Calculated properties

Within r²SCAN+rVV10, HfPdSe4 [P2/m] is found to have a heat of formation of -0.85 eV/atom.
SrCaSn2O6 [Fm-3m] was studied in MACE-MPA-0 (machine-learned potential), where its heat of formation equals -2.28 eV/atom.
Within vdW-DF, Ta3Mo3N4 [P4mm] (remark: doubtful: it includes the strain energy of another functional's geometry) is found to have a heat of formation of -0.82 eV/atom.
Measurements on PtSi (Pnma) find a formation enthalpy of -120 kJ/mol (298.15 K). PtSi [F-43m] was studied in AM05 (remark: doubtful: it includes the strain energy of another functional's geometry), where its heat of formation equals -0.34 eV/atom.
Experimentally, Ti5Si3 (hexagonal, P63/mcm) has a formation enthalpy of -579.9 kJ/mol, or -0.7513 eV/atom. Within PET-OMat-S (machine-learned potential), Ti5Si3 [I4/mcm] is found to have a heat of formation of -0.73 eV/atom.
Within MACE-MPA-0 (machine-learned potential), GeTi2O6 [C2] is found to have a heat of formation of -2.72 eV/atom.
Within DFT (PBE), ordered Cd0.25Zn0.75O [P3m1] is found to have a heat of formation of -1.28 eV/atom.
Within vdW-DF, Ba3HfSn2O9 [P4/mmm] (remark: doubtful: it includes the strain energy of another functional's geometry) is found to have a heat of formation of -2.74 eV/atom.